Calculated properties

cubic MgO (magnesium oxide) (Fm-3m, no. 225), +1% (110) biaxial strain
functional: DFT-PBEsol
volume per atom: 9.5 Å³/atom
expt.: unstrained MgO (Fm-3m): volume = 9.33 Å³/atom (298 K, diffraction)

Nowotny–Juza lithium zinc nitride
functional: DFT-PBEsol
νH: 0.204
longitudinal sound speed in the polycrystalline material: 7.082 km/s
vt (polycrystal): 4.317 km/s
Debye temperature derived from elastic moduli: 670.3 K